DFT results

- triclinic GdCu11AlNb3O16 (P1): r²SCAN volume 12.6 Å³/atom
- tetragonal RbTaTeO6 (P4_122): HSE06 volume 15.1 Å³/atom
- triclinic Ca4Ni3Sc(P2O7)4 (P1): r2SCAN+U volume 11.5 Å³/atom
- tetragonal Sn3Si (I-42d): r²SCAN volume 31.0 Å³/atom
- orthorhombic La2GaAl3 (Fmmm): r²SCAN volume 25.2 Å³/atom
- monoclinic Pm2Zr2O7 (P2_1): r²SCAN volume 13.7 Å³/atom
- monoclinic MgNi8Zn10Ga2Ge3 (Cm): r2SCAN+rVV10 volume 13.0 Å³/atom
- trigonal NaTi6Ta4V3NS25 (P3): r²SCAN volume 22.4 Å³/atom
- Sr4Al6O13 (I-43m): r²SCAN volume 16.2 Å³/atom
- orthorhombic CuCrO4 (Cmcm): r2SCAN+rVV10 volume 11.4 Å³/atom
- monoclinic Ge2Si5H2 (Pm): r2SCAN+D4 volume 22.6 Å³/atom
- NiZnP (F-43m): r²SCAN volume 13.4 Å³/atom
- Ca8Sb2Te5 (Cmcm): r2SCAN+rVV10 volume 33.2 Å³/atom
- monoclinic Ir2Ga (Pm): r²SCAN volume 14.1 Å³/atom
- Ca5LaCu16Al7 (I4mm): BEEF-vdW volume 17.2 Å³/atom
- monoclinic AgIn(SO4)2 (C2/m): HSE06 volume 14.5 Å³/atom
- rock-salt CaO (Fm-3m), no spin: r²SCAN volume 13.8 Å³/atom; vs observed: CaO (Fm-3m): volume 13.92 Å³/atom (300 K, diffraction)
- orthorhombic LaGaSb2 (C222_1): r2SCAN+rVV10 volume 27.5 Å³/atom
- monoclinic GdTiTaO6 (P2_1/c): r²SCAN volume 12.0 Å³/atom
- NiWO4 (P-421m): r2SCAN+U volume 10.8 Å³/atom; vs observed: NiWO4 (P2/c): volume 10.65 Å³/atom (diffraction)
- monoclinic Ca24Mg7PdO32 (C2/m): PBE0 volume 12.8 Å³/atom
- tetragonal Li2CaGd4Mg4Si4O16F8 (I4_122): HSE06 volume 11.7 Å³/atom
- rhombohedral Li2VCl6 (R-3): r2SCAN+rVV10 volume 20.5 Å³/atom
- trigonal Sn2(BF4)F3 (P3m1), NSP calculation: r2SCAN+rVV10 volume 16.8 Å³/atom; vs observed: Sn2(BF4)F3 (P21/c): volume 16.80 Å³/atom (diffraction)